First-principles data

With r²SCAN+rVV10, we obtain for monoclinic Cd2(C4H3O2N2)2(C2O4)·2H2O (P21/c, monoclinic) a V/N of 9.7 Å^3/atom. In experiments on it, the volume is 10.64 Å³/atom (296 K, diffraction).

With r2SCAN, we obtain for tetragonal SrZn2Ga2N4 (P4/m, tetragonal) a formation energy from the elements of -0.50 eV atom⁻¹.

Calculations on tetragonal Y2Pd5Si2 (P4/mmm, tetragonal) with r2SCAN yield a bulk modulus of 136 GPa.

Calculations on the (010) surface of BeGaAlSiN4 (Pc) with r2SCAN yield a surface energy of 1.84 J m-2.

Calculations on tetragonal BaTa6Re4As4 (P4/mmm, tetragonal) with r²SCAN+rVV10 yield a formation energy from the elements of -0.51 eV atom⁻¹.

Calculations on triclinic Rb4Sr4BiV3O16 (P-1, triclinic) with HSE06 yield a calculated band gap of 3.68 eV.

With r²SCAN+rVV10, we obtain for trigonal Ti2PTe2 (P-3c1, trigonal) a formation energy from the elements of -1.03 eV atom⁻¹.

With r²SCAN+rVV10, we obtain for cubic Cs4HfSeS3 (P-43n, cubic) a calculated band gap of 3.51 eV.